Simulation summary

DFT (PBEsol) run on W2B3 (Imm2) finished: ΔEf = -0.35 eV per atom
DFT (r2SCAN) run on Sn8Ni3CoPd2 (P1) finished: ΔEf = -0.22 eV per atom
SOGGA11 run on GaAl3Pt10Y2 (Amm2) (remark: doubtful: it includes the strain energy of another functional's geometry) finished: ΔEf = -1.01 eV per atom
SevenNet-0 (machine-learned potential) run on Al3Mn3Si2Ge (Fmm2) finished: ΔEf = -0.33 eV per atom
DFT (r2SCAN) run on CuYBaSe3 (P2_1/m) finished: ΔEf = -1.83 eV per atom
SOGGA run on Pd2YSi (P6_3/mmc) (remark: doubtful: it includes the strain energy of another functional's geometry) finished: ΔEf = -0.93 eV per atom
r2SCAN+D3(BJ) run on Mn2CoO6 (C2/m) (remark: not the ground state) finished: ΔEf = -1.65 eV per atom
hybrid DFT (HSE06) run on MgPtSn (P-62m) (remark: doubtful: it includes the strain energy of another functional's geometry) finished: ΔEf = -0.72 eV per atom
SG4 run on Sn2In3Ag2 (C2/m) (remark: doubtful: it includes the strain energy of another functional's geometry) finished: ΔEf = 0.01 eV per atom
r2SCAN+D3(BJ) run on ZrHf3Se8 (R-3m) finished: ΔEf = -1.56 eV per atom
DFT (r2SCAN) run on Zr2Cu (I4/mmm) finished: ΔEf = -0.14 eV per atom; vs lab value: formation enthalpy -32.85 kJ/mol (high-temperature calorimetry)
hybrid DFT (HSE06) run on Al3InN4 (R3m) finished: ΔEf = -1.00 eV per atom
DFT (r2SCAN) run on Ta6W5Co (Immm) finished: ΔEf = -0.07 eV per atom
r2SCAN+D3(BJ) run on Zn6Ag5CuSr6 (P-62m) finished: ΔEf = -0.15 eV per atom
PET-OMat-S (machine-learned potential) run on Zr4AsN2S (P-6m2) finished: ΔEf = -1.54 eV per atom
DFT (PBEsol) run on SnTi4N2O (P-6m2) finished: ΔEf = -1.75 eV per atom
DFT (PBEsol) run on AgCo4MnTe8 (F-43m) finished: ΔEf = -0.15 eV per atom
HSE06+D3(BJ) run on TiGeTe6 (C2/m) (remark: doubtful: it includes the strain energy of another functional's geometry) finished: ΔEf = -0.33 eV per atom
DFT-LDA run on WO3 (P4/nmm) (remark: doubtful: it includes the strain energy of another functional's geometry) finished: ΔEf = -2.50 eV per atom; vs lab value: WO3 (monoclinic, P21/c): formation enthalpy -842.7 kJ/mol (298 K)
PET-OMAD-S (machine-learned potential) run on Ba4SeTe3 (Cmmm) finished: ΔEf = -1.81 eV per atom
PET-OMat-S (machine-learned potential) run on Ni7Ge2Si (I4/mmm) finished: ΔEf = -0.28 eV per atom
hybrid DFT (HSE06) run on Zn2HgMgSe4 (I-42m) finished: ΔEf = -0.85 eV per atom
SOGGA run on Pd2Au5Hg2 (C2/m) finished: ΔEf = -0.07 eV per atom
hybrid DFT (HSE06) run on Ag2ZrHf (P4mm) finished: ΔEf = -0.12 eV per atom
DFT (PBEsol) run on Au3InAg12 (Fmm2) finished: ΔEf = -0.05 eV per atom
WC run on BaAg5Ga2 (Immm) (remark: doubtful: it includes the strain energy of another functional's geometry) finished: ΔEf = -0.17 eV per atom
SevenNet-l3i5+D3(BJ) (machine-learned potential) run on SrKBrI2 (Cmcm) finished: ΔEf = -2.03 eV per atom
DFT (r2SCAN) run on InZnScMg (F-43m) finished: ΔEf = -0.31 eV per atom
r2SCAN+SOC run on SnCu2S3 (Fdd2) (remark: doubtful: it includes the strain energy of another functional's geometry) finished: ΔEf = -0.44 eV per atom; vs lab value: SnCu2S3 (phase not stated): formation enthalpy -263.79 kJ/mol (298 K, from measured reaction enthalpy plus reference data)
WC run on Sn3CdSe4 (R-3m) (remark: doubtful: it includes the strain energy of another functional's geometry) finished: ΔEf = -0.51 eV per atom
DFT (r2SCAN) run on ScGeSe (P4/nmm) finished: ΔEf = -1.19 eV per atom
DFT (PBEsol) run on Au2Ba (I4_1/amd) finished: ΔEf = -0.66 eV per atom